Simulation summary

Compound & Symmetry & Theory & Remark & Maximum zone-center phonon frequency (no LO-TO splitting) [cm⁻¹] & experiment \\
\hline
Ba$_2$NiTeO$_6$ & R-3m & r2SCAN+U & has imaginary modes; without LO-TO splitting & 741 & highest zone-centre phonon 752 cm⁻¹ (polycrystal, 300 K, Raman) \\
Mg$_3$Co$_2$O$_7$ & Cmc2$_1$ & r2SCAN+U & without LO-TO splitting & 678 & - \\
Ba$_6$Ti$_5$OS$_{15}$ & C222$_1$ & r²SCAN & without LO-TO splitting & 674 & - \\
NiGe(BO$_3$)$_2$ & R-3 & r2SCAN+U & without LO-TO splitting & 1253 & - \\
CoAs & Pnma & r²SCAN & without LO-TO splitting & 303 & - \\
BaYAgSe$_2$S & Cmcm & r2SCAN+rVV10 & without LO-TO splitting & 256 & - \\
Mg$_2$InTaO$_6$ & R3 & r²SCAN & without LO-TO splitting & 772 & - \\
brownmillerite-type Ca$_2$MnFeO$_5$ & - & r2SCAN+U & without LO-TO splitting & 760 & - \\
FeSi-type PtAl & - & r²SCAN & without LO-TO splitting & 340 & - \\
SiTe & C2 & r2SCAN+rVV10 & without LO-TO splitting & 487 & - \\
Sr2Sb2O2S3 & C2/m & r²SCAN & has imaginary modes; without LO-TO splitting & 647 & - \\
InPSSe₃ & P1 & r2SCAN+rVV10 & without LO-TO splitting & 517 & - \\
IrSb2 & P21/c & r²SCAN & without LO-TO splitting & 233 & - \\
Ir$_3$Si$_4$ & Pnma & r²SCAN & without LO-TO splitting & 485 & - \\
BaMgB2O5 & P21/c & r²SCAN & without LO-TO splitting & 1427 & - \\
K3GdAs2S8 & C2/c & r2SCAN+rVV10 & without LO-TO splitting & 456 & - \\